Calculated properties

Q: What does PBE0@PBE give for WMoS3Te [No. 156]?
A: The calculated VBM–CBM gap is 1.57 eV.

Task: estimate the HSE result for Mn3TlTe3 [P63/m].
Answer: calculated VBM–CBM gap 0.00 eV

Task: estimate the HSE06@PBE result for InGa2N3 [No. 186].
Answer: calculated VBM–CBM gap 1.65 eV

Q: What does RPBE give for LaYAl2O6 [No. 155] (under uniaxial strain of +1% in the [0001] direction, other dimensions fixed)?
A: The calculated VBM–CBM gap is 4.58 eV.

Q: What does PW91 give for rhombohedral germanium monoselenide?
A: The calculated VBM–CBM gap is 0.28 eV.
Experiment gives GeSe (Pnma) a band gap of 1.0 eV (single crystal, optical absorption).

Q: What does r²SCAN give for CaB6 [Pm-3m] (-2.25% uniaxial strain along [001])?
A: The calculated VBM–CBM gap is 0.00 eV.
When unstrained CaB6 (cubic hexaboride, Pm-3m) is measured, the band gap is 1.15 eV (single crystal, ARPES combined with RIXS and x-ray absorption).

Q: What does RPBE give for HZO (HfZrO4) [No. 7]?
A: The calculated VBM–CBM gap is 3.87 eV.

Q: What does r²SCAN give for GePbCSn [No. 25]?
A: The calculated VBM–CBM gap is 0.00 eV.

Task: estimate the GGA-PBE result for Fe3Pt3Pd2Ni4 [No. 25] (under +1.12% shear between [010] and [100]).
Answer: calculated VBM–CBM gap 0.00 eV

Task: estimate the HSEsol result for indium monotelluride (InTe) [No. 194] (using the InSe cell parameters).
Answer: calculated VBM–CBM gap 0.49 eV
Experiment gives unstrained InTe (I4/mcm) a band gap of 0.22 eV (polycrystal, optical absorption).

Task: estimate the r2SCAN+D3(BJ) result for InAlP2 [No. 115].
Answer: calculated VBM–CBM gap 1.89 eV
As measured, Al0.5In0.5P (alloy, F-43m) has a smallest direct gap of 2.61 eV (film, 6e+17 carriers per cm³, p-type cladding layer in laser structure, photoreflectance).

Task: estimate the HSE06@PBE result for In5GaP6 [No. 156] (uniaxial strain ε = +1.5% along [0001]).
Answer: calculated VBM–CBM gap 1.18 eV

Task: estimate the HSE06@PBE result for AlGa2N3 [No. 9].
Answer: calculated VBM–CBM gap 3.83 eV
In experiments on AlGa2N3 (alloy, P63mc), the band gap is 4.09 eV (film, photoluminescence peak).

Q: What does GGA-PBEsol give for CaCu5-type GdCu5 (under uniaxial strain of +2% in the [11-20] direction, other dimensions fixed)?
A: The calculated VBM–CBM gap is 0.00 eV.

Q: What does PBE+D3(BJ) give for tetragonal potassium hexachlorostannate(IV) [No. 128] (uniaxial strain ε = +3% along [001])?
A: The calculated VBM–CBM gap is 2.85 eV.

Q: What does GW (G₀W₀@PBE) give for lonsdaleite (carbon) (under biaxial strain of +0.8% in the (0001) plane)?
A: The calculated VBM–CBM gap is 4.61 eV.
When unstrained C (diamond) is measured, the band gap is 5.5 eV (indirect, CVD diamond, EELS).

Task: estimate the HSE result for InGa2As3 [No. 119].
Answer: calculated VBM–CBM gap 0.90 eV

Q: What does HSE give for Sb4S3Se3 [No. 11] (under biaxial strain of +1% in the (001) plane)?
A: The calculated VBM–CBM gap is 1.35 eV.
Experimentally, Sb4S3Se3 (alloy, Pnma) has a band gap of 1.33 eV (nanostructure, optical absorption).

Task: estimate the DFT-LDA result for Ti2Se3Te [No. 164].
Answer: calculated VBM–CBM gap 0.00 eV

Task: estimate the HSE result for PtPdSe2S2 [No. 4] (uniaxial strain ε = +3% along [100]).
Answer: calculated VBM–CBM gap 0.79 eV

Q: What does AM05 give for Zr2Sn3O10 [No. 65]?
A: The calculated VBM–CBM gap is 2.17 eV.

Task: estimate the HSEsol result for ScInO3 [No. 12].
Answer: calculated VBM–CBM gap 4.22 eV

Q: What does HSE06@PBE give for GaAlN2 [No. 156] (P3m1 configuration, 12% heteroatomic pairs)?
A: The calculated VBM–CBM gap is 3.54 eV.

Q: What does HSE06@PBE give for CaSnO3 [R-3] (+1% uniaxial strain along [0001])?
A: The calculated VBM–CBM gap is 4.73 eV.
When unstrained CaSnO3 (R-3) is measured, the band gap is 4.4 eV (powder, optical absorption).